DFT results

| Formula | Space group | Case | Method | Remark | Result | experimental value |
|---|---|---|---|---|---|---|
| ZrNb3Ru | R3m | - | r2SCAN meta-GGA | - | mean atomic volume 17.6 Å³ per atom | - |
| intermetallic Ti4Co3Ni | No. 38 | - | vdW-DF-cx | - | density of states within about 0.2 eV of the Fermi energy 0.788 states/eV per atom | - |
| C6H18Cl4P2Si | No. 14 | under an applied pressure of 1 GPa | rVV10 | doubtful | electron effective mass 2.52 m0 | - |
| intermetallic Ti5Ni3Pd3Al | No. 44 | under an applied pressure of 12 GPa | GGA-PBEsol | - | mean atomic volume 13.0 Å³ per atom | - |
| Zn3Hg3S5Se | No. 1 | - | WC | - | electron effective mass 0.08 m0 | - |
| intermetallic CoPt2Al5 | No. 139 | - | GGA-PBEsol | - | formation energy per atom -0.57 eV atom⁻¹ | - |
| niobium boride (NbB) | No. 141 | under an applied pressure of 10 GPa | r2SCAN meta-GGA | - | mean atomic volume 11.0 Å³ per atom | NbB (Cmcm) at ambient pressure: volume 11.39 Å³/atom (diffraction) |
| C7H8N4Te | P21 | - | rev-vdW-DF2 | doubtful | m_h* (harmonic average over directions) 5.061 m0 | - |
| V2CrIr9 | P4/mmm | - | HSE12 | - | magnetization M 0.19 μB/atom | - |
| cesium scandium iodide (Cs2ScI5) | No. 123 | uniaxial strain ∥ [001]: +1.5%, transverse dimensions constant | GGA-PBEsol | doubtful | m_h* (harmonic average over directions) 0.798 m0 | - |
| Ca3SeTe2 | No. 164 | - | HSE06 hybrid DFT | - | calculated band gap 2.32 eV | - |
| manganese nitride (Mn2N) | No. 136 | - | r2SCAN meta-GGA | - | density of states within about 0.2 eV of the Fermi energy 0.579 states/eV per atom; spin polarisation of the electronic states near the Fermi level 21.26 %; largest on-site spin moment 2.985 Bohr magnetons | Mn2N (orthorhombic, Pbcn): ordered moment 1.6 μB (for Mn, 120 K) |